First-principles data

tetragonal In2BiP [I-42d] by HSE06+D3 -> mean atomic volume 30 Å^3/atom
cubic RhCu7 [Fm-3m] by r2SCAN -> mean atomic volume 12 Å^3/atom
GdNbRu2 [P4/mmm] by r2SCAN -> mean atomic volume 18 Å^3/atom
La4BiSe3 [R-3m] by r2SCAN -> mean atomic volume 30 Å^3/atom
orthorhombic PbZn2O4 [Imma] by HSE06 -> mean atomic volume 12 Å^3/atom
triclinic SrGaSbO5 [P-1] by r2SCAN -> mean atomic volume 13 Å^3/atom
hexagonal SnTa3S6 [P6_3/mcm] by r2SCAN -> mean atomic volume 21 Å^3/atom
Rb2AuCd [R3m] by vdW-DF3-opt2 -> mean atomic volume 45 Å^3/atom
Sr2Au3As [Fmmm] by PBEsol -> mean atomic volume 24 Å^3/atom
orthorhombic FeB2 (iron diboride) [Pnma] by PBEsol -> mean atomic volume 7 Å^3/atom; vs measured: FeB2 (P6/mmm): volume = 8.12 Å³/atom (diffraction)
orthorhombic CsTlPb [Imma] by r2SCAN -> mean atomic volume 38 Å^3/atom
kravtsovite (PdAg2S) by r2SCAN+rVV10 -> mean atomic volume 17 Å^3/atom